Relaxed structures from a DFT study of interstitial Mg in SnO2 (P42/mnm)

They can include metastable forms, forms that only their symmetry keeps from distorting, and reference structures, such as a clean host or a free molecule. Many lattices were held, and may come from another functional.

A supercell with the defect (1 Mg, 48 O and 24 Sn atoms, charge +2), relaxed in r2SCAN:
73
Lattice="9.5296 0 0 0 9.5296 0 0 0 9.6208" pbc="T T T"
Mg 2.382 0 0.001
Sn 9.246 0.077 0
O 6.299 1.473 0
O 1.332 1.583 0
O 3.325 3.308 0
O 8.108 3.274 0
Sn 4.774 4.778 0
Sn 9.52 4.752 0
O 1.439 6.222 0
O 6.186 6.256 0
O 3.433 7.947 0
O 7.995 8.058 0
Sn 5.048 9.453 0
O 3.718 0.798 1.451
O 1.046 8.732 1.451
Sn 7.144 2.439 1.631
Sn 2.391 2.484 1.628
O 0.942 3.899 1.623
O 5.706 3.871 1.596
O 3.822 5.631 1.622
O 8.587 5.66 1.596
Sn 2.373 7.046 1.628
Sn 7.15 7.091 1.631
O 8.542 0.924 1.667
O 5.751 8.606 1.667
Sn 0.043 0 3.203
Sn 4.721 0 3.203
O 1.464 1.481 3.18
O 6.14 1.489 3.181
O 3.364 3.272 3.222
O 8.076 3.289 3.233
Sn 4.793 4.763 3.227
Sn 9.501 4.767 3.227
O 6.218 6.242 3.233
O 1.4 6.258 3.222
O 3.3 8.048 3.181
O 8.153 8.041 3.181
O 3.782 0.887 4.81
O 8.597 0.891 4.81
Sn 7.123 2.333 4.811
Sn 2.372 2.385 4.81
O 5.714 3.839 4.811
O 0.944 3.859 4.811
O 3.82 5.671 4.81
O 8.58 5.691 4.811
Sn 2.392 7.145 4.81
Sn 7.171 7.196 4.811
O 0.982 8.643 4.81
O 5.697 8.639 4.811
Sn 0.043 0 6.418
Sn 4.721 0 6.418
O 1.463 1.481 6.44
O 6.14 1.489 6.44
O 3.364 3.272 6.399
O 8.076 3.288 6.388
Sn 4.793 4.763 6.394
Sn 9.501 4.767 6.394
O 6.218 6.242 6.388
O 1.4 6.258 6.399
O 3.3 8.049 6.44
O 8.154 8.041 6.44
O 8.542 0.924 7.954
Sn 7.144 2.439 7.99
Sn 2.391 2.483 7.993
O 0.942 3.899 7.999
O 5.706 3.871 8.025
O 3.822 5.631 7.999
O 8.587 5.659 8.025
Sn 2.374 7.046 7.993
Sn 7.15 7.091 7.99
O 5.751 8.606 7.954
O 3.718 0.798 8.17
O 1.046 8.732 8.17

A supercell with the defect (1 Mg, 128 O and 64 Sn atoms, charge +2), relaxed in r2SCAN:
193
Lattice="-9.5296 -9.5296 0 9.5296 -9.5296 0 0 -9.5296 12.8278" pbc="T T T"
O 1.332 -17.482 0
O -1.43 -15.784 0
Sn 0.002 -14.294 0
Sn 4.771 -14.279 0
O -3.334 -12.806 0
O 1.455 -12.838 0
O 6.216 -12.837 0
O -6.096 -11.107 0
O -1.505 -10.959 0
O 3.319 -11 0
Sn -4.477 -9.605 0
Mg -7.147 -9.53 0
Sn -0.005 -9.522 0
Sn 4.771 -9.538 0
Sn 9.243 -9.455 0
O 1.446 -8.06 0
O 6.271 -8.101 0
O -3.275 -8.03 0
O -6.216 -6.218 0
O -1.451 -6.223 0
O 3.31 -6.221 0
Sn -0.006 -4.781 0
Sn 4.764 -4.766 0
O 1.452 -3.312 0
O -1.489 -1.5 0
O -8.477 -10.33 1.449
O -5.816 -8.73 1.449
Sn -2.409 -16.646 1.619
Sn 2.386 -16.576 1.631
O -3.834 -15.202 1.596
O 0.928 -15.18 1.619
O -5.692 -13.409 1.619
O -0.929 -13.388 1.596
O 3.83 -13.385 1.61
Sn -7.149 -12.013 1.631
Sn -2.355 -11.943 1.619
Sn 2.38 -11.909 1.603
Sn 7.127 -11.939 1.619
O 0.916 -10.457 1.595
O 5.706 -10.453 1.608
O -0.94 -8.607 1.608
O 3.85 -8.603 1.595
Sn 2.386 -7.15 1.603
Sn -2.361 -7.121 1.619
O -3.835 -5.682 1.6
O 0.936 -5.675 1.609
O -0.929 -3.848 1.6
O -0.969 -18.131 1.667
O -3.794 -10.459 1.667
Sn 0.046 -19.065 3.207
O -3.325 -17.58 3.212
O 1.481 -17.592 3.186
O 3.351 -15.776 3.221
O -1.456 -15.743 3.21
Sn -4.751 -14.315 3.226
Sn -0.013 -14.275 3.226
Sn 4.779 -14.285 3.215
O -8.115 -12.814 3.221
O -3.307 -12.846 3.21
O 1.446 -12.827 3.206
O 6.23 -12.831 3.223
O -6.245 -10.997 3.186
O -1.438 -11.01 3.212
O 3.312 -10.989 3.202
O 8.136 -11.008 3.177
Sn -4.81 -9.524 3.207
Sn 0.003 -9.535 3.207
Sn 4.763 -9.525 3.207
O -3.37 -8.051 3.177
O 1.454 -8.071 3.202
O -1.464 -6.229 3.223
O 3.319 -6.233 3.206
Sn -0.013 -4.775 3.215
O 0.951 -19.972 4.808
O -0.91 -18.14 4.794
O 3.815 -18.147 4.808
Sn -2.373 -16.683 4.815
Sn 2.379 -16.673 4.829
O -3.828 -15.219 4.826
O 0.93 -15.217 4.806
O 5.695 -15.217 4.812
O -5.693 -13.372 4.806
O -0.936 -13.37 4.826
O 3.831 -13.376 4.805
O 8.601 -13.373 4.812
Sn -7.142 -11.917 4.829
Sn -2.391 -11.906 4.815
Sn 2.38 -11.909 4.805
Sn 7.169 -11.897 4.813
O -3.853 -10.449 4.794
O 0.932 -10.443 4.815
O 5.712 -10.445 4.799
O -0.946 -8.615 4.799
O 3.834 -8.617 4.815
Sn -2.403 -7.163 4.813
Sn 2.386 -7.151 4.805
O 0.935 -5.684 4.805
O 1.452 -22.365 6.419
O -1.452 -20.507 6.415
Sn -0.004 -19.049 6.418
O -3.312 -17.612 6.413
O 1.447 -17.593 6.419
O -6.216 -15.754 6.41
O -1.449 -15.77 6.421
O 3.314 -15.754 6.419
Sn -4.763 -14.287 6.419
Sn -0.001 -14.302 6.419
Sn 4.767 -14.287 6.409
O -3.314 -12.819 6.421
O 1.452 -12.836 6.409
O 6.215 -12.819 6.407
O -6.211 -10.997 6.42
O -1.452 -10.978 6.413
O 3.319 -10.997 6.409
Sn -4.76 -9.54 6.418
Sn -0.003 -9.519 6.41
Sn 4.769 -9.54 6.41
O -3.311 -8.082 6.415
O 1.447 -8.063 6.409
O -1.449 -6.241 6.407
Sn -0.001 -4.773 6.409
O -0.936 -22.9 8.002
Sn -2.391 -21.436 8.013
Sn 2.38 -21.439 8.023
O -3.853 -19.979 8.034
O 0.932 -19.973 8.013
O -5.714 -18.147 8.02
O -0.946 -18.145 8.029
O 3.834 -18.146 8.013
Sn -7.151 -16.672 7.999
Sn -2.403 -16.693 8.015
Sn 2.386 -16.68 8.023
Sn 7.157 -16.683 8.013
O -8.6 -15.217 8.022
O -3.835 -15.217 8.016
O 0.934 -15.214 8.023
O 5.702 -15.219 8.002
O -5.698 -13.376 8.023
O -0.929 -13.372 8.016
O 3.836 -13.372 8.022
Sn -2.361 -11.897 8.015
Sn 2.387 -11.917 7.999
O -3.818 -10.445 8.029
O 0.951 -10.443 8.02
O -0.91 -8.611 8.034
Sn -0.013 -23.804 9.602
O -3.308 -22.376 9.618
O 1.446 -22.356 9.622
O -1.438 -20.539 9.616
O 3.311 -20.519 9.626
Sn -4.81 -19.054 9.621
Sn 0.003 -19.064 9.621
Sn 4.763 -19.055 9.621
O -8.049 -17.592 9.643
O 1.454 -17.6 9.626
O 6.205 -17.58 9.616
O -6.178 -15.776 9.607
O -1.464 -15.758 9.605
O 3.319 -15.763 9.622
O 8.073 -15.743 9.618
Sn -4.75 -14.285 9.613
Sn -0.013 -14.305 9.613
Sn 4.779 -14.315 9.602
O -3.3 -12.831 9.605
O 1.415 -12.814 9.607
O 3.285 -10.997 9.642
Sn 0.046 -9.536 9.621
O -3.371 -17.581 9.651
O -1.393 -11.008 9.651
O 0.928 -24.71 11.209
O -0.929 -22.917 11.232
O 3.83 -22.915 11.219
Sn -2.355 -21.473 11.209
Sn 2.38 -21.439 11.225
O -3.794 -19.988 11.161
O 0.916 -19.986 11.233
O 5.706 -19.983 11.22
O -0.94 -18.136 11.22
O 3.85 -18.133 11.233
O 8.56 -18.131 11.161
Sn -2.361 -16.65 11.209
Sn 2.386 -16.68 11.225
Sn -7.144 -16.576 11.197
Sn 7.121 -16.646 11.209
O -3.835 -15.211 11.228
O 0.936 -15.204 11.218
O 5.695 -15.201 11.232
O -0.929 -13.378 11.228
O 3.838 -13.41 11.209
Sn 2.38 -12.013 11.197
Sn -2.403 -11.939 11.209
O -5.816 -18.26 11.379
O 1.052 -10.33 11.379

A supercell with the defect (1 Mg, 48 O and 24 Sn atoms, charge +2), relaxed in HSE06:
73
Lattice="9.5124 0 0 0 9.5124 0 0 0 9.5805" pbc="T T T"
Sn 9.231 0.069 0
O 6.292 1.468 0
O 1.335 1.579 0.001
O 3.318 3.301 0
O 8.088 3.273 0
Sn 9.503 4.744 0
Sn 4.769 4.766 0
O 1.442 6.209 0
O 6.184 6.237 0
O 3.424 7.932 0
O 7.979 8.042 0
Sn 5.04 9.441 0
Mg 2.38 9.511 0.001
O 3.719 0.799 1.447
O 1.039 8.711 1.448
Sn 7.133 2.434 1.625
Sn 2.386 2.48 1.621
O 0.937 3.889 1.615
O 5.694 3.859 1.591
O 3.822 5.621 1.615
O 8.578 5.652 1.591
Sn 2.374 7.031 1.621
Sn 7.139 7.077 1.625
O 8.534 0.923 1.656
O 5.738 8.588 1.656
Sn 0.043 0.001 3.19
O 1.466 1.475 3.168
O 6.137 1.481 3.168
O 3.353 3.269 3.208
O 8.059 3.284 3.219
Sn 4.785 4.753 3.214
Sn 9.486 4.757 3.214
O 1.406 6.242 3.208
O 6.212 6.227 3.219
O 3.293 8.035 3.168
O 8.135 8.029 3.168
Sn 4.716 9.51 3.19
O 3.783 0.886 4.79
O 8.586 0.892 4.791
Sn 7.111 2.329 4.791
Sn 2.37 2.378 4.791
O 0.94 3.847 4.791
O 5.7 3.829 4.791
O 3.819 5.664 4.79
O 8.571 5.682 4.791
Sn 2.389 7.132 4.791
Sn 7.16 7.182 4.791
O 0.976 8.624 4.791
O 5.685 8.618 4.791
Sn 0.043 0.001 6.391
O 1.466 1.476 6.414
O 6.137 1.481 6.413
O 3.353 3.269 6.373
O 8.059 3.283 6.362
Sn 4.785 4.753 6.367
Sn 9.487 4.757 6.368
O 1.406 6.242 6.374
O 6.213 6.227 6.362
O 3.293 8.035 6.414
O 8.135 8.03 6.413
Sn 4.716 9.51 6.391
O 8.534 0.923 7.925
O 5.738 8.587 7.925
Sn 7.133 2.434 7.957
Sn 2.386 2.479 7.96
O 0.938 3.889 7.967
O 5.694 3.859 7.99
O 3.822 5.622 7.966
O 8.578 5.652 7.99
Sn 2.374 7.031 7.96
Sn 7.139 7.077 7.956
O 3.72 0.799 8.133
O 1.04 8.712 8.134

A supercell with the defect (1 Mg, 48 O and 24 Sn atoms, charge +2), relaxed in PBEsol:
73
Lattice="9.5435 0 0 0 9.5435 0 0 0 9.6478" pbc="T T T"
Sn 9.252 0.079 0
O 6.316 1.476 0
O 1.331 1.593 0.001
O 3.336 3.308 0
O 8.125 3.271 0
Sn 4.781 4.787 0
Sn 9.537 4.754 0
O 1.439 6.233 0
O 6.193 6.271 0
O 3.444 7.948 0
O 8.002 8.065 0
Mg 2.387 9.542 0
Sn 5.066 9.463 0
O 3.727 0.793 1.455
O 1.047 8.748 1.456
Sn 7.156 2.444 1.637
Sn 2.398 2.487 1.632
O 0.948 3.909 1.629
O 5.718 3.882 1.601
O 3.826 5.632 1.628
O 8.601 5.66 1.601
Sn 2.376 7.054 1.632
Sn 7.162 7.098 1.637
O 8.554 0.921 1.675
O 5.765 8.621 1.675
Sn 4.726 0.002 3.211
O 1.47 1.485 3.189
O 6.148 1.497 3.19
O 3.374 3.269 3.233
O 8.09 3.287 3.245
Sn 4.802 4.768 3.237
Sn 9.516 4.773 3.237
O 1.4 6.272 3.233
O 6.227 6.255 3.244
O 8.17 8.044 3.19
O 3.305 8.056 3.189
Sn 0.048 9.54 3.212
O 3.786 0.883 4.824
O 8.613 0.884 4.824
Sn 7.135 2.331 4.824
Sn 2.376 2.387 4.824
O 5.727 3.847 4.824
O 0.948 3.868 4.824
O 3.826 5.673 4.824
O 8.592 5.694 4.824
Sn 2.399 7.155 4.824
Sn 7.184 7.211 4.824
O 0.989 8.659 4.824
O 5.706 8.658 4.824
Sn 4.726 0.002 6.437
O 3.375 3.269 6.416
O 8.091 3.286 6.404
Sn 4.802 4.768 6.412
Sn 9.516 4.773 6.412
O 1.4 6.272 6.416
O 6.228 6.255 6.404
Sn 0.049 9.54 6.437
O 1.469 1.485 6.46
O 6.148 1.497 6.459
O 8.17 8.045 6.459
O 3.305 8.057 6.46
O 8.553 0.92 7.973
Sn 7.156 2.444 8.012
Sn 2.399 2.487 8.016
O 0.949 3.91 8.02
O 5.717 3.882 8.048
O 3.827 5.632 8.02
O 8.6 5.659 8.048
Sn 2.376 7.054 8.016
Sn 7.162 7.097 8.011
O 5.764 8.62 7.973
O 3.728 0.793 8.192
O 1.047 8.748 8.193
